Compound, Space group, Case, Theory, Remark, Result, measured
Cs3Au2I, "Immm, No. 71", -, PET-OMat-S (machine-learned potential), -, ΔHf -0.8 eV atom⁻¹, -
In2Ga2PSb3, P3m1, -1.6% uniaxial strain along [0001], r2SCAN+rVV10, -, computed E_gap 0.0 eV, -
K2TaNbO6, "Imm2, No. 44", "(010) biaxial strain, ε = +1%", DFT-r2SCAN, -, elastic strain energy 1.914 meV/atom; ⟨σ∥⟩ (tension positive) 2.265 GPa, -
InCl2Br, "C2/m, No. 12", [010]–[001] shear strain: +1.5%, rVV10, without LO-TO splitting, highest Γ-point phonon frequency 263 cm-1, -
MgZr3Ti2, "P4/mmm, No. 123", -, DFT-HSE06, -, cell volume per atom 21 Å^3/atom, -
Sc2AuAl, "P4/mmm, No. 123", -, DFT-PBEsol, -, "bulk resistivity × MFP, basal plane 18.48 10⁻¹⁶ Ω m²; ρ × λ parallel to the c axis 10.97 10⁻¹⁶ Ω m²", -
CaLaZn3In, "P3m1, No. 156", lattice parameters set to BaLaZn3In values, vdW-DF2, -, density of states N(E) averaged over approximately EF ± 0.2 eV 0.976 states/eV per atom, -
K3Ta2PO9, "P-3m1, No. 164", -, DFT-PBEsol, -, min. optical phonon freq. at Γ (imag. as negative) 162.9 cm-1; one-third of the trace of the high-frequency dielectric tensor 5.121; directionally averaged long-wavelength refractive index 2.263; optical anisotropy Δn (ne − no) -0.004, -
Pt5InGa, P4/mmm, -, AM05, -, density of states N(E) averaged over approximately EF ± 0.2 eV 0.709 states/eV per atom, -
ordered In0.5Ga0.5N, "R-3m, No. 166", "ε_biax = +1.6% in the (10-10) plane, all other strains zero", DFT-HSE06, -, computed E_gap 1.5 eV, "In0.5Ga0.5N (alloy, wurtzite, P63mc): band gap = 1.75 eV (film, 295 K, optical absorption)"
HfNbC, "R3m, No. 160", lattice parameters set to TiNbC values, SOGGA, -, density of states N(E) averaged over approximately EF ± 0.2 eV 0.610 states/eV per atom; avg. Fermi velocity vF 4.075 10⁵ m/s; ħω_p (directional average) 5.051 eV; in-plane Drude plasma frequency 4.872 eV; intraband plasma energy for polarisation parallel to the c axis 5.391 eV; direction-averaged ρλ 9.789 10⁻¹⁶ Ω m², -
BeBiO3, "R3, No. 146", -, DFT-r2SCAN, -, min. optical phonon freq. at Γ (imag. as negative) 59.09 cm-1; one-third of the trace of the high-frequency dielectric tensor 5.712; directionally averaged long-wavelength refractive index 2.390, -